DFT results

formula; space group; case; lab value; functional; result
PtCdAg2; P-6m2, #187; -; -; r2SCAN; volume 17.2 Å³ per atom
YAgCu; I4mm, #107; -; -; HSE06; lowest optical phonon at the zone centre (negative if imaginary) 109.1 cm⁻¹
Au2Cu3; R-3m; -; -; PBEsol; energy of formation 0.08 eV per atom
tantalum pentoxide; Pmmn, #59; biaxially strained by -2% in the (001) plane; unstrained Ta2O5 (Pmmm): volume = 12.73 Å³/atom (diffraction); PBEsol; volume 13.4 Å³ per atom